According to revPBE, tetragonal NaMgAs [P4/nmm] (under uniaxial strain of +1.5% in the [001] direction, other dimensions fixed) has a calculated bandgap energy of 0.84 eV. At the r2SCAN meta-GGA level, Ba2CaV3O9 [C2/m] shows a magnetization M of 0.20 Bohr magnetons per atom. In experiments on SiS2 (Ibam), the formation enthalpy is -250.6 kJ/mol (298 K). According to PET-OMat-S+D3(BJ) (machine-learned potential), cubic SiS$_2$ [Pa$\bar{3}$] has a ΔE$_f$ of -0.37 eV/atom. According to r2SCAN meta-GGA, orthorhombic CdNi$_2$Nb$_2$O$_9$ [Cmc2$_1$] has a magnetization M of 0.21 Bohr magnetons per atom. At the GGA-PBEsol level, monoclinic ordered Sn$_{0.25}$Si$_{0.75}$O$_2$ [C2/m] shows a wavenumber of the lowest-lying optical phonon at the Brillouin zone centre (negative if imaginary) of 173.1 cm^-1, an average high-frequency dielectric constant of 3.753 and a n$_∞$ (orientational average) of 1.937. According to GGA-PBE, rock-salt NbC [Fm$\bar{3}$m] has a N(E$_F$) of 0.370 states/eV per atom and an avg. Fermi velocity v$_F$ of 8.061 10⁵ m/s. At the revPBE+D3(BJ) level, orthorhombic ordered Sn$_{1.5}$Ge$_{2.5}$C [Imm2] ((001) in-plane biaxial strain of -3%) (remark: doubtful: the k-mesh, or the interpolation on it, may be too coarse) shows a density of electronic states g(E) within roughly 0.2 eV on either side of the Fermi level of 0.183 states/eV per atom. According to WC, tetragonal Mn$_2$FeNi [P4/mmm] ((100) in-plane biaxial strain of +1.5%) (remark: doubtful) has a density of electronic states g(E) within roughly 0.2 eV on either side of the Fermi level of 1.418 states/eV per atom and an avg. Fermi velocity v$_F$ of 2.580 10⁵ m/s. According to PET-OMAD-S (machine-learned potential), GeSi2 [I-4m2] (remark: without LO-TO splitting) has an ω$_{max}$(Γ) of 474 cm^-1. According to GGA-PBEsol, trigonal ZrMoN$_2$ [P$\bar{3}$m1] has a density of electronic states g(E) within roughly 0.2 eV on either side of the Fermi level of 0.324 states/eV per atom and an avg. Fermi velocity v$_F$ of 3.641 10⁵ m/s. At the GGA-PBEsol level, cubic ordered Ba$_{0.5}$Ca$_{0.5}$TiO$_3$ [Fm$\bar{3}$m] (remark: without LO-TO splitting) shows an ω$_{max}$(Γ) of 803 cm^-1. At the Stillinger-Weber (force field) level, Cd4S2SeTe [P3m1] (P3m1 order with 20% unlike pairs) shows an E$_{rel}$ (reference: P3m1 ordering, 40% unlike pairs) of 0.102 meV per atom. According to MACE-MPA-0+D3(BJ) (machine-learned potential), monoclinic MgZn$_2$O$_3$ [Cm] has a V/N of 12.0 Å³/atom. In experiments on RuAl (Pm-3m), the volume is 13.39 Å³/atom (diffraction). At the GGA-PBEsol level, hexagonal RuAl [P$\bar{6}$m2] shows a V/N of 13.7 Å³/atom. According to HSE06@PBE, tetragonal Sr$_2$ZrSnO$_6$ [I4/m] ((001) in-plane biaxial strain of +1.5%) has a calculated direct band gap of 5.871 eV. Measurements on HfO2 (P21/c) find a shear modulus of 109.2 GPa (powder, sonic resonance at room temperature). Measurements on HfO2 (phase not stated) find a Young's modulus of 220 GPa and a Poisson's ratio of 0.25 (bulk value). According to GGA-PBE, rutile HfO$_2$ has a G$_H$ of 104.4 GPa, an isotropic Young's modulus in the Voigt–Reuss–Hill (VRH) scheme of 269.4 GPa, a relative energy E$_{rel}$ (reference: P21/c structure) of 23.72 meV per atom, a Poisson's ratio (Hill) of 0.289 and a longitudinal sound velocity v$_l$ (polycrystalline) of 6.196 km s⁻¹. According to PBE+D3(BJ), orthorhombic ordered W$_{0.75}$Mo$_{0.25}$Se$_2$ [Pmm2] ((010) in-plane biaxial strain of -2%) has a strain energy of 12.34 meV per atom and a mean in-plane stress σ$_∥$ (positive = tensile) of -4.996 GPa. According to GFN1-xTB (tight binding), tetragonal SnSi$_5$ [I$\bar{4}$m2] has a wavenumber of the lowest-lying optical phonon at the Brillouin zone centre (negative if imaginary) of 67.40 cm^-1. At the GGA-PBE level, tetragonal ordered K$_{0.75}$Na$_{0.25}$CuMoN$_2$ [I$\bar{4}$m2] (pressure: 6 GPa) shows a V/N of 15.2 Å³/atom. According to SevenNet-l3i5 (machine-learned potential), cubic Cu$_3$Si$_4$O$_{12}$ [Im$\bar{3}$] has a ΔE$_f$ of -1.71 eV/atom. As measured, unstrained ZnSe (wurtzite, P63mc) has a band gap of 2.79 eV (300 K, direct, light polarized normal to c, photoconductivity). According to HSE06@PBE, 2H-ZnSe (under uniaxial strain of +0.5% in the [0001] direction) has a calculated direct band gap of 2.398 eV. According to r2SCAN meta-GGA, tetragonal ordered NiZnSb$_{0.5}$As$_{0.5}$ [P4mm] (under uniaxial strain of -0.5% in the [001] direction) has a calculated bandgap energy of 0.00 eV. According to GGA-PBE, tetragonal ordered PbZr$_{0.5}$Ti$_{0.5}$O$_3$ [P4mm] has a V/N of 14.3 Å³/atom. According to AM05, trigonal AuCu$_7$In$_4$ [P$\bar{3}$m1] has a density of electronic states g(E) within roughly 0.4 eV on either side of the Fermi level of 0.225 states/eV per atom.